Simulation summary

crystal & space group & system & experimental value & method & remark & result \\
\hline
RuIr2VO8 & Cmm2 & - & - & PBEsol & - & net magnetic moment μ 0.05 μ_B/atom \\
Y3SiN4Br & P-43m & - & - & HSE06@PBE & - & computed Eg 3.11 eV \\
WTi3O8 & No. 65 & - & - & MACE-MPA-0 (machine-learned potential) & - & volume 11.1 Å³ per atom \\
Li2HCl & No. 127 & - & - & PBE & - & hole effective mass (harmonic mean over directions) 0.733 m_e \\
Co3NiSiPb & No. 156 & uniaxially strained by -1.5% along [0001] & - & PBE & - & computed Eg 0.00 eV \\
Ti3Ta5C4 & No. 156 & - & - & PET-OMat-S (machine-learned potential) & - & B0 200 GPa \\
ZrNbN2 & No. 123 & -2.4% equibiaxial strain in (110) & - & SevenNet-l3i5 (machine-learned potential) & - & volume 11.2 Å³ per atom \\
HfZrW2S8 & C2/m & - & - & PBEsol & - & density of states N(E) averaged over approximately EF ± 0.4 eV 0.472 states/eV per atom \\
Ge3Si & No. 160 & - & - & PBE & - & formation energy 0.02 eV/atom \\
MnBi & No. 194 & -1.2% equibiaxial strain in (0001) & unstrained MnBi (NiAs type, P63/mmc): saturation moment per atom 1.9 μB & rVV10 & - & net magnetic moment μ 1.71 μ_B/atom \\
ScIn2GaN4 & No. 156 & - & - & PET-MAD-S 1.6 (machine-learned potential) & - & formation energy -0.65 eV/atom \\
MgCl2 & No. 58 & - & MgCl2 (P-3m1): volume 22.68 Å³/atom (diffraction) & r2SCAN & - & volume 21.7 Å³ per atom \\
GaB5N6 & No. 189 & - & - & revTPSS & doubtful & me* 1.01 m_e \\
WTiO4 & No. 119 & at a pressure of 5 GPa & - & optB88-vdW & - & density of states N(E) averaged over approximately EF ± 0.2 eV 0.277 states/eV per atom \\
MgPbGe2N4 & No. 8 & at a pressure of 5 GPa & - & PBE & - & volume 13.7 Å³ per atom \\
Ga & I-43d & +1% biaxial strain in the (111) plane & unstrained Ga (Cmce): density 5.907 g/cm³ (at STP) & r2SCAN & - & length of lattice vector a 5.987 Å; crystal density 6.478 g/cm^3; mean distance to the closest neighbouring atom 2.779 Å; smallest first-neighbour distance of gallium 2.779 Å; distance from gallium to the furthest atom in its first coordination sphere 2.824 Å; strain along the (111) plane normal -1.630 % \\
InAlSb2 & No. 156 & +1.2% equibiaxial strain in (0001) & - & SevenNet-0 (machine-learned potential) & - & volume 33.6 Å³ per atom \\
Ti5AlI2 & No. 139 & uniaxially strained by -2% along [001] & - & PBE+D3(BJ) & - & average transverse strain 0.324 % \\
RbKCr2F8 & Pmmn & - & - & PBE+U & - & formation energy -3.10 eV/atom \\
FeCo2NiAl8 & P4/mmm & at 4 GPa & - & PBEsol & - & computed Eg 0.00 eV \\
LuInGa2O6 & No. 164 & - & - & PBEsol & - & elastic stiffness constant C44 99.55 GPa; Voigt-Reuss-Hill Poisson ratio ν_VRH 0.316; aggregate compressional wave velocity VP 6.223 km/s; vt (polycrystal) 3.229 km/s; Debye temperature (elastic) 473.8 K \\
monoclinic CsH2PO4 & No. 11 & uniaxially strained by -4.5% along [001] & - & r2SCAN & - & distance from phosphorus to the furthest atom in its first coordination sphere 1.580 Å; average transverse strain 1.380 % \\
V2MnNi & No. 123 & - & - & PBEsol & - & density of states N(E) averaged over approximately EF ± 0.2 eV 1.286 states/eV per atom; average Fermi velocity 2.351 10⁵ m/s \\
palmierite-type Ba3P2O8 & - & - & volume 14.63 Å³/atom (300 K, diffraction) & PBEsol & - & volume 14.6 Å³ per atom \\
L12 NiAu3 & No. 221 & uniaxially strained by -1.5% along [110] & - & PBEsol & - & volume 15.6 Å³ per atom \\
KLaTe2 & R-3m & - & - & PBE0@PBE & - & computed Eg 2.85 eV \\
Y2PbSnO6 & No. 155 & - & - & PBEsol & - & volume 14.9 Å³ per atom \\
Pb2HfTiO6 & No. 99 & +1.5% equibiaxial strain in (100) & - & r2SCAN & - & volume 13.8 Å³ per atom \\
alpha-Li3N & - & uniaxially strained by +1% along [0001] & - & PBEsol & without LO-TO splitting & maximum zone-center phonon frequency (no LO-TO splitting) 654 cm-1 \\
TaInS2 & No. 187 & - & - & PW91 & - & density of states N(E) averaged over approximately EF ± 0.2 eV 0.370 states/eV per atom; average Fermi velocity 5.063 10⁵ m/s \\
PbGe5 & C2/m & -1.5% uniaxial strain along [100] & - & WC & - & density of states N(E) averaged over approximately EF ± 0.4 eV 0.190 states/eV per atom; uniaxial stress (tension positive) -1.230 GPa \\
AgSe & No. 15 & - & - & LDA & - & min. NN distance for Ag 2.527 Å \\